Calculated properties

1. (11-20)-oriented rhombohedral AlBN2 surface in R3m, 8.5 Å thick layer: rev-vdW-DF2 calculated lowest direct bandgap 2.597 eV
2. Si in Ia-3, (001) surface, 13.3 Å film, hydrogen-capped: LAK calculated lowest direct bandgap 0.557 eV; vs measured: bulk Si (BC8, Ia-3): band gap = 0.03 eV (direct)
3. (111)-oriented cubic calcium fluoride surface in Fm-3m, 18.8 Å thick layer: DFT-r2SCAN calculated lowest direct bandgap 7.850 eV; vs measured: bulk CaF2 (Fm-3m): smallest direct gap = 12.1 eV (far-UV reflectance)
4. trigonal HfSSe in P3m1: HSE06@PBE calculated lowest direct bandgap 2.540 eV
5. orthorhombic ZrPbS3 in Pnma: HSE06@PBE calculated lowest direct bandgap 1.872 eV
6. (110)-oriented antifluorite potassium oxide surface, 9.0 Å thick layer: DFT-PBEsol calculated lowest direct bandgap 1.210 eV
7. (100)-oriented tetragonal zirconium silicate surface in I-4m2, 9.3 Å thick layer: HSE06@PBE calculated lowest direct bandgap 4.882 eV
8. (100)-oriented monoclinic palladium diphosphide surface in C2/c, 5.9 Å thick layer: HSE06@PBE (remark: doubtful: the step to a band edge, which was taken from another method's bands, may not hold here) calculated lowest direct bandgap 0.570 eV
9. 3R-tungsten disulfide in R3m, 2D form, layer count 2: DFT (LDA) calculated lowest direct bandgap 1.810 eV; vs measured: bulk WS2 (3R, R3m): smallest direct gap = 2.06 eV (77 K, A exciton transition energy, exciton binding not added)
10. InCuNa2P2, (001) slab, thickness ~7 Å, Li replacing the outermost Na atoms: r²SCAN+D3(BJ) calculated lowest direct bandgap 0.996 eV
11. trigonal silicon dicarbide in P-3m1: DFT-PBEsol (remark: doubtful: the gap is so narrow that the bands may be crossed or inverted) calculated lowest direct bandgap 2.015 eV
12. tetragonal BiSrS2F in P4/nmm: r²SCAN+D3(BJ) calculated lowest direct bandgap 1.017 eV; vs measured: optical gap = 1.07 eV (at an unstated temperature, by optical absorption, on a powder)